- KMn₂O₁₂P₃ in P2₁3, no. 198: r²SCAN+U density 3.31 g cm⁻³, ΔE vs. competing phases 22 meV/atom
- Si3As4 in P-43m: HSE06 hybrid DFT calculated band gap 0.91 eV
- BaF₂HLaO in R3̄m, no. 166: HSE06 hybrid DFT calculated band gap 4.93 eV
- Sr2SnO in Cmcm, (130) surface: r2SCAN meta-GGA E_vac − EF 2.94 eV
- (010) As₃Ga₅S₃ surface in Pna2₁, no. 33: r²SCAN+rVV10 ionisation energy 5.92 eV
- Zr3Zn3O in Fd-3m, interstitial He: r2SCAN meta-GGA (remark: in a cell of 28 atoms) He–host binding energy for a single guest atom -2.69 eV, V(host + one He atom) − V(host) 8.9 Å3
- BeCaHO₅P in P2₁/c, no. 14: r2SCAN meta-GGA shear modulus of elasticity 57 GPa, tensile modulus 143 GPa
- (001) Fe₂MnSi surface in P4₂/mmc, no. 131: r2SCAN meta-GGA surface energy σ 1.74 J m-2
- CaHfO₈Pa₂ in P4̄2m, no. 111: r2SCAN meta-GGA mean atomic volume 12.6 A^3/atom
- beta-O₆P₂Zn: r2SCAN meta-GGA mean atomic volume 13.2 A^3/atom; vs experimental value: volume 13.17 Å³/atom (293 K, diffraction)
- La3Ga14Pb2 in I4/mmm, (001) surface: r2SCAN meta-GGA E_vac − EF 3.85 eV
- In₁₇N₁₂ in R3m, no. 160: r²SCAN+rVV10 magnetic moment 0.00 Bohr magnetons per atom
- AlO₃Rb₃ in C2/m, no. 12: r2SCAN meta-GGA K0 42 GPa
- NaPtGa2 in Pnma: r²SCAN+rVV10 shear modulus of elasticity 33 GPa, tensile modulus 86 GPa
- (101̄4) MnO₂V surface in R3̄m, no. 166: r²SCAN+U surface energy σ 1.05 J m-2
- La₆O₁₂Pa in R3̄, no. 148: r2SCAN meta-GGA magnetic moment 0.05 Bohr magnetons per atom
- Al₂Mg₉P₈ in Cc, no. 9: r2SCAN meta-GGA formation energy from the elements -0.72 eV/atom
- AlAs₈Cs₈Ga₃Li₄ in C2, no. 5: HSE06+D3 formation energy from the elements -0.72 eV/atom
- reidite (ZrSiO4) in I41/a: HSEsol formation energy from the elements -3.33 eV/atom; vs experimental value: ZrSiO4 (zircon, I41/amd): formation enthalpy -2034.2 kJ/mol (298.15 K)
- Lu₂O₅Ti in Cmcm, no. 63: r²SCANh formation energy from the elements -3.66 eV/atom
- La₁₂O₂₄Sn₃Tc in R3̄, no. 148: r2SCAN meta-GGA formation energy from the elements -3.08 eV/atom
- AlP in P4₂/mnm, no. 136: r²SCAN+rVV10 mean atomic volume 21.4 A^3/atom
- CuMg23Cd7GaO32 in Cm: r²SCANh calculated band gap 0.93 eV
- (101) Ba₅Mg₂O₁₆Si₄Sr surface in P2/c, no. 13: r2SCAN meta-GGA surface energy σ 0.92 J m-2